formula  symmetry  system  functional  result  lab value
Ti2Sn  P6_3/mmc  under biaxial strain of +1.2% in the (10-10) plane  r2SCAN+SOC  volume 18.4 Å³ per atom  unstrained Ti2Sn (P63/mmc): volume 17.81 Å³/atom (diffraction)
LiCd2InSe4  I-42m  -  MS0  calculated band gap 1.61 eV  -
MnCo2Pb  Fm-3m  -  MS-B86bl  net magnetic moment 1.33 μB per atom  -
Ti3Al  P6_3/mmc  under biaxial strain of +2.4% in the (10-10) plane  r2SCAN+D3(BJ)-ATM  energy relative to the unstrained cell 13.37 meV/atom; mean in-plane stress, positive in tension 5.363 GPa  -
ZrCrIr6  P4/mmm  -  PBEsol+DMFT  largest lasting moment of a d shell in the paramagnet 0.860 μB; largest instantaneous moment of a d shell 2.253 μB; mass enhancement of the quasiparticles 1.314  -
LiAuF2  R-3m  -  r2SCAN+D3(BJ)  mean electron effective mass 1.10 electron masses  -
CH4N2S  P21/c  at 2 GPa  rVV10  hole mass (harmonic mean over directions) 2.500 m_e  -
CrAu3  Pm-3m  under biaxial strain of +1% in the (001) plane  r2SCAN meta-GGA  net magnetic moment 1.15 μB per atom  -